Computed values

Within PBE0, ZnSm₂BaO₅ (space group Pnma) (remark: 4f levels left out) is found to have a calculated min. direct gap of 5.31 eV.

delafossite InAgO₂ (space group R-3m) (r2SCAN-optimized structure) was studied in HSE06 with spin-orbit coupling, where its calculated min. direct gap equals 2.50 eV. When InAgO2 (R-3m) is measured, the smallest direct gap is 3.0 eV (3-layer polytype, powder, diffuse reflectance).